Simulation summary

Within r2SCAN+rVV10, MgZnS2 in Pna21 (temperature: 300) is found to have a r2SCAN BTE lattice thermal conductivity along c at room temperature of 13.45 W/m·K.
CuIn5Se4S4 in #5 (temperature: 300) was studied in DFT-r2SCAN, where its r2SCAN BTE lattice thermal conductivity along c at room temperature equals 3.70 W/m·K.
CaPbTe2 in R-3m (temperature: 300) was studied in DFT-r2SCAN, where its r2SCAN BTE lattice thermal conductivity along c at room temperature equals 1.41 W/m·K.
AlTa2O6 in #65 (temperature: 300) was studied in DFT-r2SCAN, where its r2SCAN BTE lattice thermal conductivity along c at room temperature equals 11.74 W/m·K.
As measured, MgAl2O4 (Fd-3m) has a thermal conductivity of 14.6 W/(m K) (spinel, 300 K). MgAl2O4 spinel in #227 (temperature: 300) was studied in DFT-r2SCAN, where its r2SCAN BTE lattice thermal conductivity along c at room temperature equals 35.79 W/m·K.
Within DFT-r2SCAN, In2Se2S in #169 (temperature: 300) is found to have a r2SCAN BTE lattice thermal conductivity along c at room temperature of 1.39 W/m·K.
Within DFT-r2SCAN, ordered Mg0.4Cd0.6Se in #36 (temperature: 300) is found to have a r2SCAN BTE lattice thermal conductivity along c at room temperature of 4.49 W/m·K.
Cd4TeSeS2 in #82 (temperature: 300) was studied in r2SCAN+rVV10, where its r2SCAN BTE lattice thermal conductivity along c at room temperature equals 3.97 W/m·K.
Within DFT-r2SCAN, ordered Mg0.5Cd0.5Se in #33 (temperature: 300) is found to have a r2SCAN BTE lattice thermal conductivity along c at room temperature of 5.23 W/m·K.
AgZn2AlSe4 in #82 (temperature: 300) was studied in r2SCAN+rVV10, where its r2SCAN BTE lattice thermal conductivity along c at room temperature equals 2.45 W/m·K.
Cu2BeSnS4 in I-4 (temperature: 300) was studied in DFT-r2SCAN, where its r2SCAN BTE lattice thermal conductivity along c at room temperature equals 6.97 W/m·K and its r2SCAN isotope effect P = (κ_pure − κ_nat)/κ_nat on the lattice thermal conductivity at room temperature equals 1.16 %.
Within r2SCAN+rVV10, IrSbSe4 in #2 (temperature: 300) is found to have a r2SCAN BTE lattice thermal conductivity along c at room temperature of 2.05 W/m·K.
MgBeSn2P4 in #82 was studied in DFT-r2SCAN, where its r2SCAN BTE lattice thermal conductivity along c at room temperature equals 20.09 W/m·K.
ZnZrNb2O8 in C2/c (temperature: 300) was studied in DFT-r2SCAN, where its r2SCAN BTE lattice thermal conductivity along c at room temperature equals 3.18 W/m·K.
Ag2BeSnSe4 in I-4 (temperature: 300) was studied in DFT-r2SCAN, where its r2SCAN BTE lattice thermal conductivity along c at room temperature equals 0.68 W/m·K.
Within DFT-r2SCAN, ZnSiAsP in #9 (temperature: 300) is found to have a r2SCAN BTE lattice thermal conductivity along c at room temperature of 23.95 W/m·K.
Within r2SCAN+rVV10, ordered Mg0.8Zn0.2Se in #36 (temperature: 300) is found to have a r2SCAN BTE lattice thermal conductivity along c at room temperature of 13.27 W/m·K.
Zr3SnO8 in #1 (temperature: 300) was studied in DFT-r2SCAN, where its r2SCAN BTE lattice thermal conductivity along c at room temperature equals 6.11 W/m·K.
Within r2SCAN+rVV10, ordered Cd0.8Zn0.2Se in #82 (temperature: 300, grain: 50) is found to have a r2SCAN BTE lattice thermal conductivity along c at room temperature of 4.06 W/m·K.
Cu2ZnSiSeS3 in #1 (temperature: 300) was studied in r2SCAN+rVV10, where its r2SCAN BTE lattice thermal conductivity along c at room temperature equals 6.18 W/m·K.
Within r2SCAN+rVV10, MgAl2SiN4 in #31 (temperature: 300) is found to have a r2SCAN BTE lattice thermal conductivity along c at room temperature of 109.76 W/m·K.
Within r2SCAN+rVV10, ordered ZnTe0.2Se0.8 in #82 (temperature: 300) is found to have a r2SCAN BTE lattice thermal conductivity along c at room temperature of 13.04 W/m·K.
Cu2ZnGeTeS3 in Cm was studied in DFT-r2SCAN, where its r2SCAN BTE lattice thermal conductivity along c at room temperature equals 6.60 W/m·K.
MgSnAsP in #9 (temperature: 300) was studied in DFT-r2SCAN, where its r2SCAN BTE lattice thermal conductivity along c at room temperature equals 15.06 W/m·K.
SnV4O12 in P-1 (temperature: 300) was studied in r2SCAN+rVV10, where its r2SCAN BTE lattice thermal conductivity along c at room temperature equals 2.25 W/m·K.
Within DFT-r2SCAN, AgCuZnGeTe4 in #82 (temperature: 300) is found to have a r2SCAN BTE lattice thermal conductivity along c at room temperature of 3.51 W/m·K.
Cu2InAlS4 in #121 (temperature: 300) was studied in DFT-r2SCAN, where its r2SCAN BTE lattice thermal conductivity along c at room temperature equals 6.09 W/m·K.
As measured, CuGaS2 (I-42d) has a thermal conductivity of 9.3 W/(m K) (295 K). chalcopyrite CuGaS2 (temperature: 300) was studied in r2SCAN+rVV10, where its r2SCAN BTE lattice thermal conductivity along c at room temperature equals 13.50 W/m·K.
Within r2SCAN+rVV10, WTe3O12 in #148 (temperature: 300) is found to have a r2SCAN BTE lattice thermal conductivity along c at room temperature of 43.97 W/m·K.
Within DFT-r2SCAN, CsCu2TaSe4 in #40 (temperature: 300) is found to have a r2SCAN BTE lattice thermal conductivity along c at room temperature of 1.17 W/m·K.
Within DFT-r2SCAN, Zn2SiTe4 in I-42m is found to have a r2SCAN BTE lattice thermal conductivity along c at room temperature of 6.92 W/m·K.
Ta3O7F in #35 (temperature: 300) was studied in DFT-r2SCAN, where its r2SCAN BTE lattice thermal conductivity along c at room temperature equals 12.73 W/m·K.